Experimentally, AlN (P63mc) has a bulk modulus of 202 GPa (wurtzite).
Q: What does revPBE+D3 give for 2H-aluminum nitride?
A: The bulk modulus is 203 GPa.

Q: What does PBE give for orthorhombic NdScO3 (neodymium scandate) (space group Pnma)?
A: The energy of formation is -3.45 eV per atom.

Task: estimate the vdW-DF-cx result for dimorphite (tetraarsenic trisulfide).
Answer: energy of formation -0.09 eV per atom

Q: What does RPA give for orthorhombic YAu3 (space group Pmmn) (using the r²SCAN-relaxed structure)?
A: The energy of formation is -0.73 eV per atom.

Measurements on CuN3 (I41/a) find a band gap of 4.17 eV.
Task: estimate the PBE0 result for alpha-copper(I) azide.
Answer: computed least direct gap 4.10 eV

Q: What does vdW-DF3-opt2 give for orthorhombic Pb3(B3O7)(NO3) (space group Pnma)?
A: The energy of formation is -1.74 eV per atom.

Task: estimate the r2SCAN+D3 result for K3SbS4 (space group Cmc21).
Answer: energy of formation -1.10 eV per atom

Q: What does HSEsol give for trigonal SrCd2Sb2 (space group P-3m1)?
A: The energy of formation is -0.62 eV per atom.

Experimentally, Ba4Ge3S9Cl2 (P63) has a volume of 27.96 Å³/atom (293 K, diffraction).
Task: estimate the AM05 result for hexagonal Ba4Ge3S9Cl2 (space group P63).
Answer: volume 28.4 Å³ per atom

When GeS2 (P21/c) is measured, the formation enthalpy is -125 kJ/mol, or -0.431 eV per atom (at 298 K, by fluorine bomb calorimetry).
Q: What does MACE-MPA-0 (a learned potential that was trained on PBE), at its own relaxed structure and not DFT's give for orthorhombic germanium disulfide (space group Fdd2)?
A: The energy of formation is -0.33 eV per atom.

Experiment gives BaSi2O5 (Pnma) a volume of 15.05 Å³/atom (diffraction).
Task: estimate the revPBE result for sanbornite (barium disilicate).
Answer: volume 16.1 Å³ per atom

Task: estimate the vdW-DF3-opt2 result for filled skutterudite CeFe4P12 (space group Im-3).
Answer: net moment 0.00 μB per atom

Task: estimate the vdW-DF2 result for tetragonal Li2B4O7 (lithium tetraborate) (space group I41cd).
Answer: bulk modulus 42 GPa

Task: estimate the HSEsol result for 7M-calcium pyrotantalate.
Answer: lattice constant a 12.631 Å, lattice constant b 7.329 Å, lattice constant c 42.182 Å and cell angle β 95.69 degrees

Q: What does revPBE give for cubic PrFe4P12 (space group Im-3) (remark: 4f moments left out)?
A: The net moment is 0.00 μB per atom.

Q: What does r2SCANh give for iron pyrite (FeS2)?
A: The spin moment of Fe is 0.00 μB.

Experimentally, CuInS2 (I-42d) has a band gap of 1.5 eV (chalcopyrite, 298 K).
Q: What does SCAN give for chalcopyrite copper indium sulfide (space group I-42d)?
A: The computed least direct gap is 0.30 eV.

As measured, BaFeSi4O10 (P4/ncc) has a volume of 14.19 Å³/atom (diffraction).
Task: estimate the vdW-DF2 result for BaFeSi4O10 (space group P4/ncc).
Answer: volume 15.1 Å³ per atom

Q: What does RPBE give for α-samarium (remark: 4f moments left out)?
A: The net moment is 0.00 μB per atom.

When Fe3Si (Fm-3m) is measured, the C44 is 135 GPa (single crystal, 293 K, ultrasonic).
Task: estimate the BLYP result for Fe3Si (space group Fm-3m).
Answer: elastic constant C33 248 GPa, elastic constant C44 110 GPa and elastic constant C66 110 GPa

When Rh2S3 (Pbcn) is measured, a = 8.462, b = 5.985, c = 6.138 Å (diffraction, on the paper's own axes).
Q: What does revPBE give for Rh2S3 (space group Pbcn)?
A: The lattice constant a is 8.583 Å, the lattice constant b is 6.064 Å and the lattice constant c is 6.213 Å.

Task: estimate the r2SCAN result for perovskite calcium stannate.
Answer: cohesive energy 5.27 eV per atom

Q: What does r2SCANh give for columbite cobalt niobate?
A: The computed band gap is 2.99 eV.

When Co (P63/mmc) is measured, the bulk modulus is 191.4 GPa (hcp).
Q: What does r2SCAN0 give for hcp cobalt (space group P63/mmc)?
A: The bulk modulus is 125 GPa.